First-principles data

orthorhombic magnesium hafnium nitride MgHf4N5 in Immm was studied in DFT (r2SCAN), where its bulk modulus equals 255 GPa.
rhombohedral platinum manganese lead oxide PtMnPb2O6 in R-3 was studied in PET-OMat-S (machine-learned potential), where its bulk modulus equals 86 GPa.
orthorhombic cesium silver hafnium selenide Cs2Ag2HfSe4 in C222 was studied in DFT (r2SCAN), where its bulk modulus equals 23 GPa.
Within DFT (r2SCAN), cubic calcium indium bromide CaInBr6 in Fm-3m is found to have a bulk modulus of 23 GPa.
orthorhombic intermetallic AuAg2 in Immm was studied in PET-OMat-S (machine-learned potential), where its bulk modulus equals 102 GPa.
Pd2Pt3Ni2 in I4mm was studied in EAM (force field), where its bulk modulus equals 215 GPa.
Pd in Fm-3m was studied in MACE-MPA-0 (machine-learned potential), where its bulk modulus equals 141 GPa. When it is measured, the bulk modulus is 182 GPa (293 K).
tetragonal intermetallic V2PdAg in P4/mmm was studied in DFT (PBEsol), where its bulk modulus equals 194 GPa.
Within DFT (PBEsol), tetragonal hafnium titanium nitride HfTi4N5 in I4/mmm is found to have a bulk modulus of 289 GPa.
Within PET-OMat-S (machine-learned potential), cubic intermetallic FeAg3 in Pm-3m (remark: not the ground state) is found to have a bulk modulus of 98 GPa.
Within r2SCAN+D3(BJ), rhombohedral CO2 (carbon dioxide) in R-3m is found to have a bulk modulus of 9 GPa. Experimentally, CO2 (I, Pa-3) has a bulk modulus of 6 GPa (high-pressure phase, zero-pressure value).
Within hybrid DFT (HSE06), hexagonal W4AlGeC2 in P-6m2 is found to have a bulk modulus of 234 GPa.
Within DFT (PBEsol), rhombohedral CsBrF6 (cesium hexafluorobromate(V)) in R-3m is found to have a bulk modulus of 11 GPa.
Within MACE-MPA-0 (machine-learned potential), monoclinic In2Ge2Te7 in C2/m is found to have a bulk modulus of 20 GPa.
FeMoO4 in Cmcm was studied in PET-OMat-S (machine-learned potential), where its bulk modulus equals 52 GPa.
monoclinic intermetallic Cr2Mo5 in C2/m was studied in DFT (r2SCAN), where its bulk modulus equals 268 GPa.
Within SevenNet-l3i5 (machine-learned potential), cubic iridium germanide Ir3Ge in Pm-3m (cell parameters taken from Ni3Ge) is found to have a bulk modulus of 992 GPa.
orthorhombic intermetallic TiTaCo5Pt in Pmm2 was studied in DFT (PBEsol), where its bulk modulus equals 262 GPa.
Within DFT (r2SCAN), Sc5Ag4Tl in P4/mmm is found to have a bulk modulus of 85 GPa.
Within DFT (PBEsol), cubic KNiCl3 (potassium trichloronickelate(II)) in Pm-3m (remark: not the ground state; doubtful) is found to have a bulk modulus of 53 GPa.
YCu in Cmcm (on the lattice of YAu) was studied in DFT (PBEsol), where its bulk modulus equals 43 GPa. In the lab, unstrained YCu (Pm-3m) shows a bulk modulus of 70.1 GPa (single crystal, from measured single-crystal elastic constants).
Within Stillinger-Weber (force field), monoclinic Cd5ZnS5Se in Cm is found to have a bulk modulus of 63 GPa.
tetragonal copper gallium telluride Cu3GaTe4 in I-42m was studied in DFT (PBEsol), where its bulk modulus equals 61 GPa.
Within PET-OMat-S (machine-learned potential), TiRu6Al5 in Cmmm is found to have a bulk modulus of 197 GPa.